Computed values

At the DFT (r2SCAN) level, cubic Pt₇Pd in Fm3̄m, No. 225 (at p = 12 GPa) shows a lattice constant a of 7.768 Å, a crystal density of 20.86 g/cm3, an average nearest-neighbor distance of 2.747 Å, a shortest Pd nearest-neighbour distance of 2.747 Å, a maximum distance from Pd to its first-shell neighbors of 2.747 Å and a relative change in volume ΔV/V0 of -4.008 %.

At the r2SCAN+D3(BJ) level, triclinic C₈H₅BrN₄ in P1̄, No. 2 (at p = 3 GPa) shows a lattice constant a of 3.515 Å, a b-axis lattice constant of 9.393 Å, a cell parameter along the c axis of 11.14 Å, a crystal density of 2.259 g/cm3, an average nearest-neighbor distance of 1.224 Å and an average distance from the Br site to its first coordination shell of 1.882 Å.

At the DFT (r2SCAN) level, orthorhombic Ag₂HgSnSe₄ in Pmn2₁, No. 31 shows a lattice constant a of 8.474 Å, a b-axis lattice constant of 7.499 Å, a cell parameter along the c axis of 7.103 Å, a crystal density of 6.261 g/cm3, an average nearest-neighbor distance of 2.589 Å and a shortest Ag nearest-neighbour distance of 2.625 Å. Experimentally, it has a = 8.461, b = 7.34, c = 6.99 Å (diffraction, on the paper's own axes) and a density of 6.523 g/cm³ (orthorhombic, calculated from X-ray cell).

According to r2SCAN+D3(BJ), triclinic C₉H₈BrNO in P1̄, No. 2 (at p = 4 GPa) has a lattice constant a of 7.004 Å, a b-axis lattice constant of 7.115 Å, a cell parameter along the c axis of 8.671 Å, a crystal density of 2.208 g/cm3, an average nearest-neighbor distance of 1.178 Å and a shortest C nearest-neighbour distance of 1.077 Å. As measured, C9H8BrNO (P-1) has a = 7.471, b = 7.526, c = 9.411 Å (298 K, X-ray diffraction, on the paper's own axes).

At the DFT (PBEsol) level, hexagonal GdH₃ (gadolinium trihydride) in P6₃/mmc, No. 194 (biaxially strained by -2% in the (0001) plane) shows a lattice constant a of 3.607 Å, a cell parameter along the c axis of 6.609 Å, a crystal density of 7.150 g/cm3, an average nearest-neighbor distance of 2.067 Å, a shortest H nearest-neighbour distance of 2.051 Å and a maximum distance from H to its first-shell neighbors of 2.431 Å. Experimentally, unstrained GdH3 (Na3As type, P63/mmc) has a = 3.75, c = 6.69 Å. Experimentally, unstrained GdH3 (P-3c1) has a density of 6.57 g/cm³.

According to hybrid DFT (HSE06), 21H-silicon carbide (biaxially strained by +1% in the (0001) plane) has a lattice constant a of 3.105 Å, a cell parameter along the c axis of 52.66 Å, a crystal density of 3.181 g/cm3, an average nearest-neighbor distance of 1.888 Å, a shortest C nearest-neighbour distance of 1.886 Å and a maximum distance from C to its first-shell neighbors of 1.898 Å. In experiments on unstrained SiC (phase not stated), the density is 3200 kg/m³ (filament). In experiments on unstrained SiC (α, 19-layer, P3m1), a = 3.073, c = 47.75 Å.

According to DFT (PBEsol), V6AlGa in P-4m2 (-0.5% biaxial strain in the (001) plane) has a lattice constant a of 4.746 Å, a cell parameter along the c axis of 9.425 Å, a crystal density of 6.293 g/cm3, an average nearest-neighbor distance of 2.416 Å, a shortest V nearest-neighbour distance of 2.317 Å and a maximum distance from V to its first-shell neighbors of 2.922 Å.

According to hybrid DFT (HSE06), Gd2S3-type yttrium oxide has a lattice constant a of 5.951 Å, a b-axis lattice constant of 3.304 Å, a cell parameter along the c axis of 12.93 Å, a crystal density of 5.899 g/cm3, an average nearest-neighbor distance of 2.257 Å and a shortest O nearest-neighbour distance of 2.213 Å. As measured, Y2O3 (Ia-3) has a density of 5050 kg/m³ (298 K, theoretical or single-crystal density).

According to hybrid DFT (HSE06), Ca2GeS4 in P21/m (-2.4% uniaxial strain along [001]) has a lattice constant a of 6.596 Å, a b-axis lattice constant of 6.717 Å, a cell parameter along the c axis of 7.553 Å, a crystal density of 2.914 g/cm3, an average nearest-neighbor distance of 2.373 Å and a shortest Ca nearest-neighbour distance of 2.825 Å. Experiment gives unstrained Ca2GeS4 (orthorhombic, Pnma) a density of 2.58 g/cm³.

At the r2SCAN+D3(BJ) level, monoclinic WMoSSe₃ in P2₁/m, No. 11 (at p = 0.5 GPa) shows a lattice constant a of 5.649 Å, a b-axis lattice constant of 3.264 Å, a cell parameter along the c axis of 12.82 Å, a crystal density of 7.712 g/cm3, an average nearest-neighbor distance of 2.461 Å and a shortest Mo nearest-neighbour distance of 2.410 Å.

At the DFT (r2SCAN) level, orthorhombic Hf₂TaMoGe₂ in Pmc2₁, No. 26 shows a lattice constant a of 3.564 Å, a b-axis lattice constant of 8.435 Å, a cell parameter along the c axis of 6.988 Å, a crystal density of 12.32 g/cm3 and an average nearest-neighbor distance of 2.647 Å.

At the DFT (PBEsol) level, orthorhombic Ag₇Cu in Cmmm, No. 65 shows a lattice constant a of 7.802 Å, a b-axis lattice constant of 11.46 Å, a cell parameter along the c axis of 2.870 Å, a crystal density of 10.60 g/cm3 and an average nearest-neighbor distance of 2.752 Å.

At the DFT (r2SCAN) level, orthorhombic InGa₂P₂Sb in Imm2, No. 44 (biaxially strained by +1% in the (010) plane) shows a lattice constant a of 4.120 Å, a b-axis lattice constant of 12.34 Å, a cell parameter along the c axis of 5.876 Å, a crystal density of 4.869 g/cm3, an average nearest-neighbor distance of 2.451 Å and a shortest Sb nearest-neighbour distance of 2.643 Å.

According to DFT (PBEsol), trigonal VSiGe in P3₁12, No. 151 has a lattice constant a of 4.639 Å, a cell parameter along the c axis of 6.434 Å, a crystal density of 6.300 g/cm3 and an average nearest-neighbor distance of 2.523 Å.

At the DFT (r2SCAN) level, tetragonal Co₂Si₃ in P4̄c2, No. 116 shows a lattice constant a of 5.344 Å, a cell parameter along the c axis of 8.319 Å, a crystal density of 5.652 g/cm3 and an average nearest-neighbor distance of 2.223 Å.

According to DFT (r2SCAN), tetragonal WPd₂NiGe₂ in P4̄m2, No. 115 (at p = 12 GPa) has a lattice constant a of 3.556 Å, a cell parameter along the c axis of 6.666 Å, a crystal density of 11.83 g/cm3, an average nearest-neighbor distance of 2.447 Å, a shortest Ni nearest-neighbour distance of 2.510 Å and a maximum distance from Ni to its first-shell neighbors of 2.515 Å.

At the DFT (PBEsol) level, Cr2Rh3Cu in P4/mmm shows a lattice constant a of 2.650 Å, a cell parameter along the c axis of 10.67 Å, a crystal density of 10.55 g/cm3 and an average nearest-neighbor distance of 2.547 Å.

According to DFT (r2SCAN), orthorhombic Ni₆Al₅Si in Cmmm, No. 65 has a lattice constant a of 4.015 Å, a b-axis lattice constant of 12.06 Å, a cell parameter along the c axis of 5.729 Å, a crystal density of 6.167 g/cm3 and an average nearest-neighbor distance of 2.425 Å.

At the DFT (r2SCAN) level, MnCoPd2Ni8 in P-1 shows a lattice constant a of 5.156 Å, a b-axis lattice constant of 5.598 Å, a cell parameter along the c axis of 5.731 Å, a crystal density of 9.459 g/cm3, an average nearest-neighbor distance of 2.467 Å and a shortest Pd nearest-neighbour distance of 2.542 Å.

According to hybrid DFT (HSE06), monoclinic MgPb₃S₄ in C2/m, No. 12 (biaxially strained by +1% in the (001) plane) has a lattice constant a of 13.71 Å, a b-axis lattice constant of 4.118 Å, a cell parameter along the c axis of 7.141 Å, a crystal density of 6.492 g/cm3, an average nearest-neighbor distance of 2.734 Å and a shortest Mg nearest-neighbour distance of 2.627 Å.

According to DFT (r2SCAN), SrRuO3 in Imma (-1% biaxial strain in the (010) plane) has a lattice constant a of 5.479 Å, a b-axis lattice constant of 7.879 Å, a cell parameter along the c axis of 5.574 Å, a crystal density of 6.533 g/cm3, an average nearest-neighbor distance of 2.077 Å and a shortest Ru nearest-neighbour distance of 1.972 Å. Experiment gives unstrained SrRuO3 (orthorhombic perovskite, Pnma) a density of 6518 kg/m³, or 6.518 g/cm³.

At the r2SCAN+D3(BJ) level, NbSn2Se6 in C2/m shows a lattice constant a of 13.92 Å, a b-axis lattice constant of 3.700 Å, a cell parameter along the c axis of 9.112 Å, a crystal density of 5.850 g/cm3, an average nearest-neighbor distance of 2.639 Å and a conventional unit cell angle β of 103.4 °.

At the hybrid DFT (HSE06) level, orthorhombic Mg₂TiO₄ (magnesium orthotitanate) in Imma, No. 74 (biaxially strained by -0.8% in the (010) plane) shows a lattice constant a of 5.825 Å, a b-axis lattice constant of 12.10 Å, a cell parameter along the c axis of 8.381 Å, a crystal density of 3.609 g/cm3, an average nearest-neighbor distance of 1.892 Å and a shortest Ti nearest-neighbour distance of 1.799 Å. In experiments on unstrained Mg2TiO4 (Fd-3m), the density is 3.52 g/cm³ (single crystal, synthetic octahedral crystals, specific gravity).

According to rev-vdW-DF2, trigonal Ge₂Sb₂Se₅ in P3̄m1, No. 164 (+1% [11̄00] uniaxial strain) has a lattice constant a of 4.036 Å, a cell parameter along the c axis of 32.59 Å, a crystal density of 5.695 g/cm3, an average nearest-neighbor distance of 2.774 Å, a shortest Ge nearest-neighbour distance of 2.646 Å and a maximum distance from Ge to its first-shell neighbors of 2.839 Å.